Computed values

Q: What does DFT (PBEsol) give for Cd3SeTe2 (Imm2, #44)?
A: The lattice constant a is 4.487 Å, the lattice constant b is 13.45 Å, the lattice constant c is 6.321 Å, the density is 5.844 g/cm³, the mean distance to the nearest neighbour is 2.690 Å and the shortest distance from Se to its first shell of neighbours is 2.634 Å.

Task: estimate the r2SCAN+D3(BJ) result for NbMo2S3Se3 (P3m1, #156) (+0.75% (0001) biaxial strain).
Answer: lattice constant a 3.317 Å, lattice constant c 18.55 Å, density 5.804 g/cm³, mean distance to the nearest neighbour 2.472 Å, shortest distance from Nb to its first shell of neighbours 2.451 Å and longest distance from Nb to its first shell of neighbours 2.579 Å

Q: What does PBE+U give for KMn2Se2O10 (C2/m, #12)?
A: The lattice constant a is 9.343 Å, the lattice constant b is 6.218 Å, the lattice constant c is 8.566 Å and the β of the conventional cell is 111.6 °.

Task: estimate the DFT (PBEsol) result for BaHfNi4Al6 (P6/mmm) (-2.4% biaxial strain in the (0001) plane).
Answer: lattice constant a 5.145 Å, lattice constant c 8.053 Å, density 6.408 g/cm³, mean distance to the nearest neighbour 2.553 Å, shortest distance from Al to its first shell of neighbours 2.447 Å and longest distance from Al to its first shell of neighbours 2.572 Å

Task: estimate the r2SCAN+D3(BJ) result for beta-germanium tetrabromide.
Answer: lattice constant a 10.13 Å, lattice constant b 6.745 Å, lattice constant c 10.25 Å, density 3.806 g/cm³, mean distance to the nearest neighbour 2.281 Å and β of the conventional cell 102.2 °
In the lab, GeBr4 (P21/c) shows a = 10.183, b = 6.779, c = 10.292 Å (single crystal, 93 K, single-crystal X-ray diffraction, on the paper's own axes).

Q: What does DFT (PBE) give for Zr3Co2Ge3 (Cmcm, #63)?
A: The lattice constant a is 3.921 Å, the lattice constant b is 10.20 Å and the lattice constant c is 13.23 Å.

Task: estimate the DFT (PBE) result for MgZnSSe (Pmm2).
Answer: lattice constant a 4.021 Å, lattice constant b 4.056 Å, lattice constant c 5.729 Å, density 3.567 g/cm³, mean distance to the nearest neighbour 2.436 Å and shortest distance from Mg to its first shell of neighbours 2.466 Å

Q: What does DFT (PBE) give for Lu2MoN2O2 (P-6m2) (at 2.5 GPa)?
A: The lattice constant a is 3.326 Å, the lattice constant c is 9.613 Å, the density is 9.123 g/cm³, the mean distance to the nearest neighbour is 2.149 Å and the mean distance from the Lu site to its 6 nearest neighbours is 2.342 Å.

Q: What does DFT (PBEsol) give for Ni4SiGe3 (Pm)?
A: The lattice constant a is 5.282 Å, the lattice constant b is 3.409 Å, the lattice constant c is 5.694 Å, the density is 7.787 g/cm³, the mean distance to the nearest neighbour is 2.310 Å and the β of the conventional cell is 90.03 °.

Q: What does PBE+U give for Li3Fe4ZnO8 (P-1)?
A: The lattice constant a is 5.965 Å, the lattice constant b is 5.974 Å and the lattice constant c is 5.996 Å.

Q: What does r2SCAN meta-GGA give for In2GaSb3 (Cc, #9) (-1% (010) biaxial strain)?
A: The lattice constant a is 13.43 Å, the lattice constant b is 7.882 Å, the lattice constant c is 8.610 Å, the density is 5.658 g/cm³, the mean distance to the nearest neighbour is 2.704 Å and the shortest distance from Sb to its first shell of neighbours is 2.640 Å.

Task: estimate the DFT (PBE) result for BaCaTi2O6 (P4mm, #99) (-1.5% (001) biaxial strain).
Answer: lattice constant a 3.833 Å, lattice constant c 9.053 Å, density 4.609 g/cm³, mean distance to the nearest neighbour 2.010 Å, shortest distance from Ba to its first shell of neighbours 2.723 Å and longest distance from Ba to its first shell of neighbours 2.803 Å

Q: What does rev-vdW-DF2 give for TaMoSe4 (P-6m2, #187)?
A: The lattice constant a is 3.378 Å, the lattice constant c is 12.94 Å, the density is 7.701 g/cm³ and the mean distance to the nearest neighbour is 2.573 Å.

Task: estimate the DFT (PBE) result for FeB-type titanium monosilicide (Pnma, #62).
Answer: lattice constant a 6.534 Å, lattice constant b 3.648 Å, lattice constant c 5.008 Å, density 4.226 g/cm³, mean distance to the nearest neighbour 2.488 Å and shortest distance from Ti to its first shell of neighbours 2.568 Å
In the lab, it shows a = 6.55, b = 3.64, c = 4.99 Å (published cell of synthetic TiSi, on the paper's own axes) and a density of 4.32 g/cm³ (X-ray).

Q: What does DFT (PBE) give for BaCaMn2O6 (P4/mmm, #123) (remark: not the ground state)?
A: The lattice constant a is 5.480 Å, the lattice constant c is 3.836 Å, the density is 5.525 g/cm³, the mean distance to the nearest neighbour is 2.083 Å, the shortest distance from Ba to its first shell of neighbours is 2.740 Å and the longest distance from Ba to its first shell of neighbours is 2.789 Å.

Task: estimate the DFT (PBE) result for Li2H2OS (Pm).
Answer: lattice constant a 3.521 Å, lattice constant b 3.664 Å, lattice constant c 5.340 Å, density 1.550 g/cm³, mean distance to the nearest neighbour 1.421 Å and β of the conventional cell 96.19 °